Computed values

Ge$_2$O$_3$Cl$_2$ in No. 148 / r2SCAN+D4 / formation energy -1.52 eV per atom
Rb$_2$PdH$_4$ in No. 136 / HSE / volume 21.5 Å³ per atom [expt.: volume = 20.60 Å³/atom (diffraction)]
MnFeO$_3$ in No. 146 / r2SCAN+U / density 5.23 g/cm³ [expt.: MnFeO3 (bixbyite, Ia-3): density = 4.945 g/cm³]
alpha-lithium metaaluminate / PBEsol, at 300 K with vibrations / volume at 300 K with vibrations by PBEsol 8.21 Å³ per atom [expt.: LiAlO2 (P41212): volume = 10.52 Å³/atom (diffraction)]
zinc aluminum selenide (ZnAl$_2$Se$_4$) in No. 6 / r²SCAN / density 4.25 g/cm³ / energy above competing phases 53 meV/atom / cohesive energy 3.62 eV/atom [expt.: ZnAl2Se4 (I-4): density = 4.37 g/cm³ (direct experimental density, not x-ray)]
V$_3$F$_8$ in No. 10 / r2SCAN+rVV10 / density 3.75 g/cm³ / cohesive energy 5.20 eV/atom / states at Fermi level 0.50 per eV per atom
AgCu(CN)2 in R-3m / r2SCAN+rVV10 / formation energy 0.44 eV per atom
TlTe2 in Immm / r2SCAN+rVV10 / volume 33.8 Å³ per atom
BaMgSn in P4/nmm / GGA-PBE / density 4.63 g/cm³ / energy above competing phases -110 meV/atom / cohesive energy 2.78 eV/atom / states at Fermi level 0.12 per eV per atom
TbIrBi in No. 186 / r²SCAN / volume 23.1 Å³ per atom
LiLa$_2$RuO$_6$ in No. 148 / r2SCAN+rVV10 / net magnetic moment 0.00 μB per atom
URhIn$_4$Ga in No. 123 / r²SCAN / calculated band gap 0.00 eV
CaMg$_3$Zn$_2$P$_4$ in No. 164 / HSE / calculated band gap 1.41 eV
YInS$_2$ in No. 166 / GGA-PBE / volume 26.0 Å³ per atom
rubidium orthovanadate (Rb$_3$VO$_4$) in No. 217 / HSE / calculated band gap 5.54 eV
RbCuMoS$_4$ in No. 82 / r²SCAN / volume 25.8 Å³ per atom
diiron arsenide (Fe$_2$As) in No. 129 / r²SCAN / volume 14.0 Å³ per atom [expt.: volume = 13.10 Å³/atom (diffraction)]
LaBiIrO6 in P3 / r²SCAN / volume 13.2 Å³ per atom
ordered TiCo$_2$Sn$_{0.5}$Si$_{0.5}$ in No. 166 / r²SCAN / largest atomic moment 1.21 μB / magnetisation 0.46 T / size of the spin polarisation at Fermi level 100 % / lead of parallel spins over the best other order 78 meV per magnetic atom
NaCd$_4$As$_3$ in No. 166 / HSE / volume 24.8 Å³ per atom [expt.: volume = 24.12 Å³/atom (200 K, diffraction)]
Re$_2$MnB$_3$ in No. 63 / GGA-PBE / bulk modulus 316 GPa
vanadium(IV) oxide (VO$_2$) in No. 129 / r2SCAN+U / density 4.32 g/cm³ / energy above competing phases 116 meV/atom [expt.: VO2 (monoclinic, P21/c): density = 4.65 g/cm³ (X-ray density)]
La2IrSi3 in Fmmm / GGA-PBE / formation energy -0.90 eV per atom
Cs2NaFeF6 in Fm-3m, transition: Néel / r2SCAN linear response / Curie-Weiss temperature by linear response -4 K
Sr$_5$Al$_9$ in No. 166 / r²SCAN / formation energy -0.30 eV per atom
MnTcO$_3$ in No. 148 / HSE / calculated least direct gap 2.97 eV / density 5.91 g/cm³
PrMg$_2$PdGe in No. 139 / r²SCAN (remark: 4f moments left out) / net magnetic moment 0.04 μB per atom
Eu$_2$Be$_3$SiP$_2$ in No. 156 / r²SCAN / bulk modulus 74 GPa
ZnFeVO$_4$ in No. 74 / r2SCAN+U / calculated least direct gap 0.89 eV
CeGdNiCu in No. 38 / r²SCAN / density 8.09 g/cm³ / cohesive energy 4.35 eV/atom / states at Fermi level 1.06 per eV per atom
Na2RuTaO6 in P21/c / r²SCAN / lead of parallel spins over the best other order -174 meV per magnetic atom
KNaHgTe$_2$ in No. 119 / HSE / calculated least direct gap 0.90 eV